We ran PET-MAD-S 1.6 (machine-learned potential) on AgAlH4 (I4_1/a) (at the lattice parameters of NaAlH4) (remark: without LO-TO splitting) and found that its highest Γ-point phonon frequency is 1596 cm^-1.

We ran SevenNet-l3i5 (machine-learned potential) on Ti3Sn (Pm-3m) (remark: without LO-TO splitting) and found that its highest Γ-point phonon frequency is 187 cm^-1.

When InAlPSb (Pmm2) (-3% uniaxial strain along [001]) is calculated with DFT (PBEsol) (remark: without LO-TO splitting), the highest Γ-point phonon frequency is 369 cm^-1.

We ran BLYP on antiperovskite Ni3ZnN (remark: without LO-TO splitting) and found that its highest Γ-point phonon frequency is 575 cm^-1.

We ran PET-OMat-S (machine-learned potential) on ReAg (Cmmm) (remark: without LO-TO splitting) and found that its highest Γ-point phonon frequency is 176 cm^-1.

We ran GFN1-xTB (tight binding) on HfSi5C6 (P3m1) (remark: without LO-TO splitting) and found that its highest Γ-point phonon frequency is 859 cm^-1.

When Zn3S2Te (I-4m2) (-4.5% biaxial strain in the (001) plane) is calculated with r2SCAN meta-GGA (remark: without LO-TO splitting), the highest Γ-point phonon frequency is 330 cm^-1.

We ran TPSS on beta-LiAl (Fd-3m) (+3% uniaxial strain along [001]) (remark: doubtful: the pseudopotential, basis or grid may have caused an error; without LO-TO splitting) and found that its highest Γ-point phonon frequency is 296 cm^-1.

When D022 TaAl3 (I4/mmm) (+2% uniaxial strain along [001], other dimensions held) is calculated with DFT (PBE) (remark: without LO-TO splitting), the highest Γ-point phonon frequency is 345 cm^-1.

When Cd2Be3S4Te (R3m) is calculated with PET-OMat-S (machine-learned potential) (remark: without LO-TO splitting), the highest Γ-point phonon frequency is 605 cm^-1.

When delafossite LuAgO2 (R-3m) (under uniaxial strain of +1.5% in the [11-20] direction) is calculated with PET-OMat-S (machine-learned potential) (remark: without LO-TO splitting), the highest Γ-point phonon frequency is 596 cm^-1.

We ran DFT (PBEsol) on Al2PAs (R3m) (under biaxial strain of -3.6% in the (11-20) plane, other dimensions fixed) (remark: without LO-TO splitting) and found that its highest Γ-point phonon frequency is 459 cm^-1.

We ran DFT (PBE) on YGaAl2N4 (P3m1) (on the lattice of InGaAl2N4) (remark: without LO-TO splitting) and found that its highest Γ-point phonon frequency is 819 cm^-1.

In the lab, LiNbO3 (R-3) shows a highest zone-centre phonon of 738 cm⁻¹ (powder, Raman scattering). We ran DFT (PBE) on paraelectric lithium niobate (R-3c) (remark: without LO-TO splitting) and found that its highest Γ-point phonon frequency is 849 cm^-1.

We ran MACE-MPA-0+D3(BJ) (machine-learned potential) on AuP2SbSe6 (C2) (remark: without LO-TO splitting) and found that its highest Γ-point phonon frequency is 425 cm^-1.

When Sc2H3P3O9 (P6_3/m) is calculated with DFT (PBE) (remark: without LO-TO splitting), the highest Γ-point phonon frequency is 2424 cm^-1.